Calculated properties

PBE+D3 run on Pb4FeSb6S14 (space group P21/c) (remark: D3 may have made this false) finished: spin moment at the Fe site = 2.97 μB
SCAN run on CsCl-type TmCd (space group Pm-3m) finished: heat of formation = -0.41 eV atom⁻¹
BEEF-vdW run on D03 Fe3Ga (space group No. 225) finished: spin moment at the Fe site = 2.50 μB; vs measured: ordered moment 1.5 μB (for Fe, 298 K, site A)
r²SCAN0 run on γ-silicon nitride finished: heat of formation = -1.19 eV atom⁻¹; vs measured: formation enthalpy -776 kJ/mol (powder, oxide melt drop solution calorimetry)
r²SCAN+rVV10 run on face-centered tetragonal indium finished: energy required to separate the solid into free neutral atoms = 2.65 eV atom⁻¹; vs measured: cohesive energy 2.522 eV per atom (enthalpy of atomization at 298 K)
r²SCAN+D4 run on NaAlGe (space group No. 129) finished: mean atomic volume = 20.9 Å3/atom; vs measured: volume 21.46 Å³/atom (diffraction)
GGA-PBEsol run on BaCuSeF (space group No. 129) finished: heat of formation = -2.05 eV atom⁻¹
DD-r²SCANH with spin-orbit coupling run on tetragonal CsPb2Br5 (space group I4/mcm), on the r2SCAN+rVV10 structure finished: computed minimum direct band gap = 4.27 eV
LAK run on calcium stannate (space group No. 62) finished: G (polycrystalline average) = 87.3 GPa, Young's modulus (isotropic average) = 222 GPa, ν (polycrystalline) = 0.271, elastic modulus C11 = 292 GPa, elastic modulus C12 = 97.4 GPa, elastic modulus C13 = 116 GPa; vs measured: shear modulus 89.3 GPa (powder, ultrasonic interferometry)
r²SCAN+D4 run on zirconium trisulfide (space group No. 11) finished: mean atomic volume = 21.1 Å3/atom
r²SCAN run on calcium magnesium orthosilicate olivine finished: elastic modulus C33 = 232 GPa, elastic modulus C44 = 63.9 GPa, elastic modulus C66 = 52.1 GPa
DD-r²SCANH with spin-orbit coupling run on cubic zinc selenide, at the r²SCAN equilibrium geometry finished: computed energy band gap = 2.68 eV; vs measured: band gap 2.67 eV (cubic, 300 K)
MS2 run on half-Heusler MnIrSn finished: mean atomic volume = 19.1 Å3/atom; vs measured: volume 19.69 Å³/atom (diffraction)
revPBE run on rock-salt europium telluride finished: heat of formation = -1.69 eV atom⁻¹; vs measured: formation enthalpy -389.9 kJ/mol
r²SCAN+U run on inverse spinel cobalt ferrite (space group No. 74) finished: computed minimum direct band gap = 1.54 eV
CAM-B3LYP run on GdCd4O(BO3)3 (space group No. 8), at the r²SCAN equilibrium geometry finished: computed energy band gap = 6.87 eV
revPBE run on AgBiP2Se6 (space group No. 148) (remark: it relaxed far from the starting structure) finished: computed energy band gap = 1.44 eV; vs measured: band gap 1.6 eV (an indirect gap, at 20 K, by optical transmission, on a thin flake)
B3LYP run on YAP (yttrium orthoaluminate) finished: mean atomic volume = 10.4 Å3/atom; vs measured: YAlO3 (P63/mmc): volume 12.34 Å³/atom (diffraction)
r²SCAN+D3 run on Ba3Er2P4S16 (space group No. 60) finished: mean atomic volume = 24.5 Å3/atom; vs measured: volume 24.56 Å³/atom (293 K, diffraction)
GGA-PBEsol run on Sn2Ta2O7 (space group No. 227) finished: computed minimum direct band gap = 1.60 eV
CAM-B3LYP run on Na6Si3OS8 (space group No. 14), at the r²SCAN equilibrium geometry finished: computed minimum direct band gap = 7.52 eV
BLYP run on thallium chloride (space group No. 221) finished: cell length a = 4.018 Å; vs measured: a = 3.842 Å (99.999% purity)
QSGW with the vertex run on antimony selenoiodide (space group No. 62), r2SCAN+rVV10 optimized structure finished: computed minimum direct band gap = 2.26 eV
SCAN run on Ti2InC MAX phase finished: G (polycrystalline average) = 107 GPa, Young's modulus (isotropic average) = 257 GPa, ν (polycrystalline) = 0.198, elastic modulus C11 = 310 GPa, elastic modulus C12 = 73.0 GPa, elastic modulus C13 = 60.8 GPa
r²SCAN0 run on perovskite samarium scandate finished: static dielectric constant κ = 21.4; vs measured: static permittivity 24 (capacitance at room temperature)
TASK run on CsCdAuS2 (space group No. 67), r2SCAN+rVV10 optimized structure finished: computed energy band gap = 3.55 eV; vs measured: CsCdAuS2 (orthorhombic): band gap 3.06 eV
r²SCAN+D4 run on CsGdZnTe3 (space group No. 63) (remark: in its own antiferromagnetic order) finished: net magnetization = 0.00 μB/atom
HSEsol run on corundum (alumina) finished: computed energy band gap = 8.29 eV; vs measured: band gap 9.1 eV (corundum, 300 K, normal-incidence specular reflectance)
BLYP run on xenotime-type scandium phosphate finished: ω_max(Γ) with LO-TO splitting = 1128 cm^-1
revTPSS run on cadmium tetraphosphide (space group No. 14) finished: mean atomic volume = 20.5 Å3/atom; vs measured: volume 20.67 Å³/atom (diffraction)
revPBE+D3 run on α-dysprosium(III) sulfide finished: mean atomic volume = 20.6 Å3/atom; vs measured: volume 21.40 Å³/atom (diffraction)
HSEsol run on orthorhombic samarium aluminate finished: high-frequency dielectric constant = 3.96